HgZnC4N4Se4 (P1)
functional: DD-r2SCANH
calculated widest gap near the Fermi level: 4.822 eV
calculated gap between filled and empty levels: 4.822 eV

CdZn₂STe₂ (P3m1)
functional: DFT-HSE06
calculated widest gap near the Fermi level: 1.620 eV
calculated gap between filled and empty levels: 1.620 eV

thortveitite-type Sc2Ge2O7 (C2/m)
functional: DD-RSH-CAM
calculated widest gap near the Fermi level: 8.055 eV
calculated gap between filled and empty levels: 8.055 eV

gamma-H₄NI, neutral H vacancy defect (VH), 48 atoms/cell
functional: PBEsol+D3(BJ)
calculated widest gap near the Fermi level: 2.761 eV
calculated gap between filled and empty levels: 0.623 eV

tetragonal yttrium niobate, substitutional Re on the Nb site (ReNb), sublattice concentration 1/8
functional: DFT-HSE06
remark: doubtful
calculated widest gap near the Fermi level: 2.506 eV
measured: undoped YNbO4 (C2/c): band gap 4.4 eV (transmittance)

chalcopyrite-type CuPN₂, substitutional Ru on the Cu site (RuCu), x_Ru = 25%
functional: DFT-HSE06
calculated widest gap near the Fermi level: 1.035 eV
calculated gap between filled and empty levels: 1.035 eV
net spin moment of the cell: 1 μB
largest spin moment on one atom: 0.794 μB

RbCl₂ (I4/mmm), substitutional S on the Cl site (SCl) (6-fold site), sublattice concentration 1/20
functional: DD-r2SCANH
remark: doubtful
calculated widest gap near the Fermi level: 3.094 eV

Al₂MoO₆ (P4₂/mnm), substitutional vanadium on the Mo site, sublattice concentration 1/4
functional: DFT-PBEsol
calculated widest gap near the Fermi level: 0.786 eV
calculated gap between filled and empty levels: 0.000 eV